Computed values

crystal  space group  system  method  remark  result  experimental value
Al₃NbTi₂  #65  neutral missing titanium atom, calculated in a cell of 36 atoms  DFT (PBEsol)  -  density of states within about 0.4 eV of the Fermi level 0.738 states/eV per atom  -
ZrTiN2  P-3m1  (10-10) surface, 3.6 Å film  DFT (PBEsol)  -  surface energy 2.94 J/m²  -
ZnMg₅O₆  #115  (110) slab, 11.9 Å thick  HSE06 hybrid DFT  -  mean distance to the nearest neighbour 1.914 Å; distance between the film's outermost nuclei 9.832 Å; shortest distance between two atoms 1.819 Å  -
AgZn₈Se₉  #8  middle impurity pair  r2SCAN+D3(BJ)-ATM  doubtful  interaction energy of the pair (negative for attraction) -0.069 eV  -
MnBaPF  #129  (100) slab, 7.9 Å thick  PET-OMat-S (machine-learned potential)  -  surface energy 0.05 J/m²  -
MnCuSrTe₃  #11  (010) slab, 4.1 Å thick  PBEsol+SOC  doubtful: it includes the strain energy of another functional's geometry  surface energy 0.31 J/m²  -
LuGdO₃  #62  (001) slab, 11.2 Å thick  HSE06 hybrid DFT  -  ionization potential 5.86 eV  -
ordered Cd₀.₈Zn₀.₂Te  #82  neutral missing tellurium atom (next to 4 Cd), 30-atom supercell, referenced to the pure elements  r2SCAN meta-GGA  -  formation energy 2.94 eV  -
MgCdZn2O4  I-4m2  -  r2SCAN meta-GGA  -  formation energy -1.75 eV per atom  -
infinite-layer CuBaO₂  -  neutral missing barium atom, calculated in a cell of 32 atoms  PBEsol+DMFT  -  largest lasting moment of a d shell in the paramagnet 0.231 μB; largest instantaneous moment of a d shell 0.803 μB  -
ordered Mg₂.₅Zn₀.₅Ga₂  #123  neutral missing zinc atom, calculated in a cell of 40 atoms  DFT (PBEsol)  -  density of states within about 0.4 eV of the Fermi level 0.370 states/eV per atom  -
IrFe₃  #59  (100) slab, 6.0 Å thick  DFT (PBEsol)  doubtful  surface energy 2.94 J/m²  -
ordered Ta₁.₇₅Nb₀.₂₅Au  #107  -  HSE06 hybrid DFT  -  density of states within about 0.4 eV of the Fermi level 0.510 states/eV per atom; energy of mixing from Nb2Au and Ta2Au in the P4/nmm structure -2.167 meV/atom  -
ordered Ta₀.₇₅Nb₀.₂₅Zn  #107  -  HSE03  -  volume 17.0 Å³ per atom  -
FeCo5Pt6  P4/mmm  -  DFT (PBEsol)  -  formation energy -0.09 eV per atom  -
ordered Zn₀.₂₅Cd₀.₇₅O₂  #148  -  PBEsol+U  doubtful: it includes the strain energy of another functional's geometry  energy of mixing from ZnO2 and CdO2 in the Pa-3 structure 20.01 meV/atom  -
UAsSb  #129  tin substituting for arsenic, site fraction 1/8  SevenNet-l3i5 (machine-learned potential)  -  substitution energy 2.06 eV  -
Pt₆Rh₂CoSc₃  #12  -  DFT (PBEsol)  -  mean distance from Rh to its 12 nearest neighbours 2.767 Å; mean distance from Co to its 12 nearest neighbours 2.755 Å  -
delafossite CuLaO₂  -  niobium substituting for lanthanum, site fraction 1/8  r2SCAN+D3(BJ)  doubtful: the moment doesn't fit the electron count, so bands are partly filled on this k-mesh  net spin moment of the cell 0.938 μB; largest spin moment on one atom 0.646 μB  -
CaBSi  P-6m2  (11-20) surface, 10.6 Å film  WC  doubtful: it includes the strain energy of another functional's geometry  surface energy 1.60 J/m²  -
Pb₄MgSe₅  #12  gallium substituting for lead (site 1 of 2), site fraction 1/12  DFT (PBEsol)  -  substitution energy 0.75 eV  -
FeSeO4  Pmn21  N substituting for O (site 1 of 3), 12.5% N  GW (G0W0 from HSE06)  not the ground state; doubtful  calculated widest gap near the Fermi level 2.329 eV; calculated gap between filled and empty levels 2.329 eV  -
W3MoGe2Si6  Pm  neutral Si vacancy (next to 4 Ge, 1 Mo, 1 Si and 4 W), 24-atom cell  rev-vdW-DF2  -  density of states within about 0.4 eV of the Fermi level 0.375 states/eV per atom  -
GaSc₄C₂Sb  #187  -  r2SCAN meta-GGA  -  density of states within about 0.4 eV of the Fermi level 0.321 states/eV per atom  -
BaSeS  #63  isolated sheet, layer number N = 1  HSE06+D3  -  calculated band gap 2.36 eV  -
AlCo₄Mn₂Si  #12  -  DFT (PBEsol)  -  lattice constant a 6.848 Å; lattice constant b 3.954 Å; lattice constant c 6.848 Å; density 7.612 g/cm³; mean distance to the nearest neighbour 2.390 Å; mean distance from Si to its 8 nearest neighbours 2.396 Å  -
ScIrGa2  Cmcm  -  DFT (PBEsol)  -  bulk modulus 131 GPa  -
WC-type TaN  -  -  SevenNet-0 (machine-learned potential)  -  formation energy -1.03 eV per atom  TaN (phase not stated): formation enthalpy = -58.2 kcal/mol, or -1.26 eV/atom (298 K)
In₄Cu  #125  (001) slab, 11.5 Å thick  DFT (PBEsol)  -  surface energy 0.52 J/m²  -
tellurantimony (Sb₂Te₃)  -  copper substituting for antimony, doped with 12.5% copper  HSE06 hybrid DFT  -  calculated widest gap near the Fermi level 0.678 eV; calculated gap between filled and empty levels 0.000 eV  undoped Sb2Te3 (layered quintuple-layer structure, R-3m): band gap = 0.2 eV (scanning tunneling spectroscopy)
MgRuIn2  Cmcm  Ag substituting for Ru, 1 in 6  DFT (PBEsol)  -  substitution energy -0.23 eV  -
HfCoAl  P-62m  (10-10) surface, 5.9 Å film  r2SCAN meta-GGA  doubtful  density of states within about 0.2 eV of the Fermi level 0.859 states/eV per atom  -